In experiments on Sc2Se3 (Fddd), a = 7.668, b = 10.846 Å (diffraction cell quoted from ICSD 651804, on the paper's own axes). In experiments on unstrained Sc2Se3 (Sc2S3 type, orthorhombic, Fddd), the density is 4.55 g/cm³ (298 K). According to HSE06 hybrid DFT, Sc2Se3 [Fddd] (-2% biaxial strain in the (001) plane) has a lattice parameter a of 7.573 angstrom, a cell parameter along the b axis of 10.66 angstrom, a c-axis lattice parameter of 23.30 angstrom, a mass per unit volume of 4.616 g/cm^3, a mean nearest-neighbor separation of 2.665 angstrom and a smallest first-neighbour distance of selenium of 2.665 angstrom.
At the r2SCAN meta-GGA level, HgSnZn2Te4 [C2/m] shows a lattice parameter a of 14.15 angstrom, a cell parameter along the b axis of 4.211 angstrom, a c-axis lattice parameter of 7.275 angstrom, a mass per unit volume of 7.475 g/cm^3, a mean nearest-neighbor separation of 2.880 angstrom and a β angle of the conventional unit cell of 100.1 °.
At the GGA-PBEsol level, InAl2As3 [Imm2] (+1% uniaxial strain along [001]) shows a lattice parameter a of 4.094 angstrom, a cell parameter along the b axis of 12.28 angstrom, a c-axis lattice parameter of 5.870 angstrom, a mass per unit volume of 4.430 g/cm^3, a mean nearest-neighbor separation of 2.484 angstrom and a smallest first-neighbour distance of arsenic of 2.456 angstrom.
At the HSE06+D3 level, Ga5Al3TeSe7 [P3m1] shows a lattice parameter a of 3.792 angstrom, a c-axis lattice parameter of 33.24 angstrom, a mass per unit volume of 4.453 g/cm^3, a mean nearest-neighbor separation of 2.468 angstrom, a smallest first-neighbour distance of tellurium of 2.594 angstrom and a longest Te bond length in the first coordination shell of 2.594 angstrom.
At the r2SCAN+D3(BJ) level, Sc2Si4O11 [P-1] (+1.6% uniaxial strain along [100]) shows a lattice parameter a of 5.373 angstrom, a cell parameter along the b axis of 5.282 angstrom, a c-axis lattice parameter of 9.800 angstrom, a mass per unit volume of 2.573 g/cm^3, a mean nearest-neighbor separation of 1.667 angstrom and a smallest first-neighbour distance of scandium of 1.818 angstrom.
At the r2SCAN+D3(BJ) level, AuNbS3 [P2_1/m] shows a lattice parameter a of 7.454 angstrom, a cell parameter along the b axis of 3.284 angstrom, a c-axis lattice parameter of 9.043 angstrom, a mass per unit volume of 6.088 g/cm^3, a mean nearest-neighbor separation of 2.361 angstrom and a β angle of the conventional unit cell of 107.9 °.
Experiment gives NaSbF6 (Fm-3m) a = 8.184 Å (powder X-ray diffraction). According to GGA-PBEsol, NaSbF6 [Fm-3m] has a lattice parameter a of 8.382 angstrom, a mass per unit volume of 2.918 g/cm^3 and a mean nearest-neighbor separation of 1.952 angstrom.
According to r2SCAN meta-GGA, Co9B2Ge4 [I-42m] (+1.5% uniaxial strain along [001]) has a lattice parameter a of 8.632 angstrom, a c-axis lattice parameter of 4.330 angstrom, a mass per unit volume of 8.672 g/cm^3, a mean nearest-neighbor separation of 2.171 angstrom, a smallest first-neighbour distance of boron of 2.116 angstrom and a longest B bond length in the first coordination shell of 2.165 angstrom.
At the HSE06 hybrid DFT level, Sn3Ge3Se5Te [P4mm] (+1.6% biaxial strain in the (001) plane) shows a lattice parameter a of 4.237 angstrom, a c-axis lattice parameter of 17.90 angstrom, a mass per unit volume of 5.667 g/cm^3, a mean nearest-neighbor separation of 2.710 angstrom, a smallest first-neighbour distance of tellurium of 2.809 angstrom and a longest Te bond length in the first coordination shell of 3.280 angstrom.
According to r2SCAN+rVV10, MnGeO2 [Cmc2_1] (+1% biaxial strain in the (010) plane) has a lattice parameter a of 3.066 angstrom, a cell parameter along the b axis of 14.69 angstrom, a c-axis lattice parameter of 4.755 angstrom, a mass per unit volume of 4.949 g/cm^3, a mean nearest-neighbor separation of 1.932 angstrom and a smallest first-neighbour distance of germanium of 1.902 angstrom.
At the GGA-PBEsol level, ordered FeSi0.25Ge0.75 [Cm] (no spin) shows a lattice parameter a of 11.23 angstrom, a cell parameter along the b axis of 3.800 angstrom, a c-axis lattice parameter of 4.819 angstrom, a mass per unit volume of 7.793 g/cm^3 and a mean nearest-neighbor separation of 2.357 angstrom.
According to r2SCAN meta-GGA, Mn2Pd3Ni [C2/m] (-1.6% uniaxial strain along [010]) has a lattice parameter a of 8.303 angstrom, a cell parameter along the b axis of 3.932 angstrom, a c-axis lattice parameter of 5.364 angstrom, a mass per unit volume of 9.517 g/cm^3, a mean nearest-neighbor separation of 2.646 angstrom and a smallest first-neighbour distance of manganese of 2.641 angstrom.
According to r2SCAN meta-GGA, HfTi2PdNi3P4 [Pm] (+2% biaxial strain in the (001) plane) has a lattice parameter a of 6.276 angstrom, a cell parameter along the b axis of 3.695 angstrom, a c-axis lattice parameter of 6.884 angstrom, a mass per unit volume of 7.079 g/cm^3, a mean nearest-neighbor separation of 2.352 angstrom and a longest Pd bond length in the first coordination shell of 3.041 angstrom.
Measurements on U2Fe3Si (P63/mmc) find a = 5.145, c = 7.717 Å (MgZn2 type). At the GGA-PBEsol level, U2Fe3Si [P63/mmc] shows a lattice parameter a of 5.074 angstrom, a c-axis lattice parameter of 7.319 angstrom, a mass per unit volume of 13.67 g/cm^3 and a mean nearest-neighbor separation of 2.467 angstrom.
According to r2SCAN meta-GGA, Y5Ti3N8 [R-3m] (-0.8% uniaxial strain along [1-100]) has a lattice parameter a of 6.505 angstrom, a c-axis lattice parameter of 16.15 angstrom, a mass per unit volume of 5.865 g/cm^3, a mean nearest-neighbor separation of 2.257 angstrom, a smallest first-neighbour distance of yttrium of 2.309 angstrom and a longest Y bond length in the first coordination shell of 2.427 angstrom.
According to GGA-PBEsol, VCo [Pm-3m] (+1.5% uniaxial strain along [111]) has a lattice parameter a of 2.863 angstrom, a mass per unit volume of 7.779 g/cm^3, a mean nearest-neighbor separation of 2.468 angstrom, a smallest first-neighbour distance of vanadium of 2.468 angstrom, a longest V bond length in the first coordination shell of 2.511 angstrom and a mean transverse strain ε_trans of -0.447 %.
At the PBE+U level, NaCo3O2F6 [P2_1/c] shows a lattice parameter a of 5.607 angstrom, a cell parameter along the b axis of 4.729 angstrom, a c-axis lattice parameter of 10.49 angstrom and a β angle of the conventional unit cell of 98.30 °.
According to r2SCAN+D3(BJ), Hf2NbSnS8 [P2/m] (+1% uniaxial strain along [001]) has a lattice parameter a of 5.850 angstrom, a cell parameter along the b axis of 3.555 angstrom, a c-axis lattice parameter of 12.65 angstrom, a mass per unit volume of 5.208 g/cm^3, a mean nearest-neighbor separation of 2.508 angstrom and a smallest first-neighbour distance of niobium of 2.481 angstrom.
According to r2SCAN+rVV10, Pb5SnS5Te [P3m1] (-0.5% biaxial strain in the (0001) plane) has a lattice parameter a of 4.114 angstrom, a c-axis lattice parameter of 22.99 angstrom, a mass per unit volume of 7.107 g/cm^3, a mean nearest-neighbor separation of 2.863 angstrom, a smallest first-neighbour distance of tin of 3.004 angstrom and a longest Sn bond length in the first coordination shell of 3.177 angstrom.
According to HSE06+D3, CO2 [P4_2/mnm] (started as P41212) (remark: doubtful: two programs disagree under rVV10) has a lattice parameter a of 4.345 angstrom.
Experimentally, Sb2Se2Te (R3m) has a = 4.112, c = 29.495 Å (diffraction). According to r2SCAN+rVV10, Sb2Se2Te [R3m] has a lattice parameter a of 4.118 angstrom, a c-axis lattice parameter of 29.57 angstrom, a mass per unit volume of 6.070 g/cm^3 and a mean nearest-neighbor separation of 2.908 angstrom.
In the lab, Nb12WO33 (C2) shows a = 22.3, b = 3.828, c = 17.749 Å (single crystal, single-crystal X-ray diffraction, on the paper's own axes). At the HSE06 hybrid DFT level, Wadsley–Roth Nb12WO33 (+0.5% biaxial strain in the (100) plane) shows a lattice parameter a of 22.29 angstrom, a cell parameter along the b axis of 3.828 angstrom, a c-axis lattice parameter of 17.87 angstrom, a mass per unit volume of 4.777 g/cm^3, a mean nearest-neighbor separation of 1.845 angstrom and a smallest first-neighbour distance of niobium of 1.773 angstrom.
According to GGA-PBEsol, GeSi5N8 [I-4] has a lattice parameter a of 6.500 angstrom, a c-axis lattice parameter of 6.546 angstrom, a mass per unit volume of 3.904 g/cm^3 and a mean nearest-neighbor separation of 1.750 angstrom.
Experiment gives unstrained LaCoGe3 (I4mm) a = 4.35, c = 9.868 Å (diffraction). According to r2SCAN meta-GGA, LaCoGe3 [I4mm] (+1% biaxial strain in the (001) plane) has a lattice parameter a of 4.382 angstrom, a c-axis lattice parameter of 9.776 angstrom, a mass per unit volume of 7.356 g/cm^3, a mean nearest-neighbor separation of 2.497 angstrom, a smallest first-neighbour distance of cobalt of 2.292 angstrom and a longest Co bond length in the first coordination shell of 2.366 angstrom.